S2Te3Zn5 [I-4m2] | DFT-r2SCAN | a-axis length: 4.142 angstrom | unit cell dimension c: 28.78 angstrom
rock-salt OSr [Fm-3m], Br(O), substitution level 1/16 | DFT-r2SCAN | a-axis length: 5.241 angstrom | mean distance between the dopant and its 6 nearest neighbours: 2.854 angstrom | volume change per atom: 4.199 %
Al2CuO4 [I41/amd] | DFT-PBEsol | a-axis length: 5.712 angstrom | unit cell dimension c: 8.081 angstrom
CGe2Si [Pm], P(Si) (next to 3 C), substitution level 1/6 | DFT-r2SCAN | a-axis length: 6.190 angstrom | b: 3.613 angstrom | unit cell dimension c: 8.599 angstrom | mean distance between the dopant and its 3 nearest neighbours: 2.059 angstrom | volume change per atom: 0.377 %
AlO4W [C2/m], Fe(Al), substitution level 1/8 | DFT-r2SCAN (remark: doubtful: the cells may differ in a second way, such as a distortion that only some of them made, so their differences needn't come from the stated change) | a-axis length: 9.192 angstrom | b: 5.708 angstrom | unit cell dimension c: 4.595 angstrom | mean distance between the dopant and its 6 nearest neighbours: 1.959 angstrom | volume change per atom: 1.389 %
W3MoSe3Te5 [P3m1], V substituting for W (next to 6 Se), 1 in 9 | r²SCAN+rVV10 | a-axis length: 3.452 angstrom | unit cell dimension c: 27.45 angstrom | mean distance between the dopant and its 6 nearest neighbours: 2.525 angstrom | volume change per atom: -0.312 %
Sc4ZnZr [P4/mmm] | DFT-r2SCAN | a-axis length: 3.260 angstrom | unit cell dimension c: 12.78 angstrom
MoO4P [Cmcm] | DFT-r2SCAN (remark: not the ground state) | a-axis length: 5.251 angstrom | b: 8.042 angstrom | unit cell dimension c: 6.687 angstrom
BaO4Sn3 [P-62c] | DFT-HSE06 | a-axis length: 7.710 angstrom | unit cell dimension c: 6.072 angstrom
Co3Si [Pm-3m] | DFT-r2SCAN | a-axis length: 3.517 angstrom | ρ_calc: 7.820 g/cm³ | ⟨dNN⟩: 2.487 angstrom | shortest interatomic distance d_min: 2.487 angstrom
Pd8SeZn2 [P4/mmm], Br(Se), substitution level 1/4 | DFT-r2SCAN | a-axis length: 3.898 angstrom | unit cell dimension c: 11.12 angstrom | mean distance between the dopant and its 8 nearest neighbours: 2.636 angstrom | volume change per atom: 0.809 %
SSe2Sn2Te [C2/m] | DFT-r2SCAN | a-axis length: 13.24 angstrom | b: 7.802 angstrom | unit cell dimension c: 7.741 angstrom
Cd3HgTe6Zn2 [P3m1], As(Te) (site 6 of 6), with 16.7% arsenic | DFT-r2SCAN | a-axis length: 4.444 angstrom | unit cell dimension c: 22.20 angstrom | mean distance between the dopant and its 4 nearest neighbours: 2.628 angstrom | volume change per atom: -4.155 %
Ir3La2Si4Ti [C222] | DFT-r2SCAN | a-axis length: 5.914 angstrom | b: 5.928 angstrom | unit cell dimension c: 10.38 angstrom
Ni2Pt3Y [P6/mmm], Co(Ni), substitution level 1/12 | DFT-r2SCAN | a-axis length: 5.282 angstrom | unit cell dimension c: 4.038 angstrom | mean distance between the dopant and its 6 nearest neighbours: 2.549 angstrom | volume change per atom: 0.412 %
GeHf2 [I4/mcm] | DFT-r2SCAN | a-axis length: 6.596 angstrom | unit cell dimension c: 5.266 angstrom [observed: a = 6.596, c = 5.291 Å (polycrystal, X-ray powder diffraction)]
GaIr2SiY [P4/nmm] | DFT-r2SCAN | a-axis length: 4.091 angstrom | unit cell dimension c: 10.22 angstrom | ρ_calc: 11.09 g/cm³ | ⟨dNN⟩: 2.544 angstrom | shortest interatomic distance d_min: 2.341 angstrom
fergusonite LaNbO4, Ge(Nb), substitution level 1/4 | DFT-r2SCAN (remark: doubtful: the cell's symmetry or starting geometry may have kept it from a lower structure) | a-axis length: 7.590 angstrom | b: 11.66 angstrom | unit cell dimension c: 5.367 angstrom | volume change per atom: 0.230 %
Mg5Pd6Sn [P2/m], Zn substituting for Pd (next to 7 Mg, 6 Pd and 1 Sn), 1 in 12 | DFT-r2SCAN | a-axis length: 4.510 angstrom | b: 6.384 angstrom | unit cell dimension c: 7.112 angstrom | mean distance between the dopant and its 14 nearest neighbours: 2.953 angstrom | volume change per atom: 0.769 %
O7Sc3V [C2221], Zr(V), substitution level 1/4 | DFT-r2SCAN | a-axis length: 7.136 angstrom | b: 9.841 angstrom | unit cell dimension c: 6.969 angstrom | mean distance between the dopant and its 6 nearest neighbours: 2.055 angstrom | volume change per atom: 1.878 %
L12 Cu3Pt | DFT-r2SCAN | a-axis length: 3.688 angstrom | ρ_calc: 12.77 g/cm³ | ⟨dNN⟩: 2.608 angstrom | shortest interatomic distance d_min: 2.608 angstrom [observed: a = 3.682 Å (ordered Cu3Au type)]
TaSe2, Te substituting for Se in a sheet, 1 in 24 | DFT-r2SCAN (remark: doubtful: the cells may differ in a second way, such as a distortion that only some of them made, so their differences needn't come from the stated change) | a-axis length: 3.483 angstrom | separation of the outermost nuclei along the surface normal: 3.573 angstrom | ΔA_atom/A_atom: 0.883 %
CoNiRuV [Pmmm] | DFT-r2SCAN (remark: doubtful) | a-axis length: 3.569 angstrom | b: 3.618 angstrom | unit cell dimension c: 3.695 angstrom
GaNi2O4 [I41/amd], Zn(Ga), substitution level 1/4 | DFT-r2SCAN | a-axis length: 5.784 angstrom | unit cell dimension c: 8.210 angstrom | mean distance between the dopant and its 4 nearest neighbours: 1.969 angstrom | volume change per atom: -0.031 %